compound & space group & system & functional & cell volume per atom [Å3/atom] & experiment \\
\hline
TaRuRhCo & Pmmm & at 7.5 GPa & DFT (PBE) & 13.5 & - \\
Co3Ni4Si4 & P3m1 & - & MACE-MPA-0 (machine-learned potential) & 11.4 & - \\
Eu4SnSb2 & I-42d & - & PBE+U & 34.7 & - \\
wurtzite AlN & P63mc & - & DFT (PBE) & 10.7 & volume = 10.43 Å³/atom (diffraction) \\
CaF2-type nickel disilicide & - & +2% biaxial strain parallel to (110) & DFT (PBEsol) & 13.3 & unstrained NiSi2 (Fm-3m): volume = 13.17 Å³/atom (diffraction) \\
cubic perovskite SrNbO3 & Pm-3m & - & DFT (PBEsol) & 13.0 & SrNbO3 (Pnma): volume = 13.07 Å³/atom (diffraction) \\
ordered Mg0.25Zn0.75S & P3m1 & +3% biaxial strain parallel to (0001) & DFT (PBEsol) & 20.8 & - \\
ordered Zr0.5Ti0.5O2 & Pmma & -0.75% uniaxial deformation along [010] & PET-MAD-S 1.6+D3(BJ) (machine-learned potential) & 12.7 & - \\
TiTaO4 & I4_1md & - & DFT (PBE) & 11.5 & - \\
Cu2Mn2AsSb & P4mm & - & PET-OMat-S (machine-learned potential) & 16.2 & - \\
arsenic monosulfide & P6_3/mmc & - & rev-vdW-DF2 & 18.8 & AsS (P21/c): volume = 25.03 Å³/atom (293 K, diffraction) \\
ordered In0.75Al0.25As & R3m & - & DFT (PBEsol) & 27.3 & - \\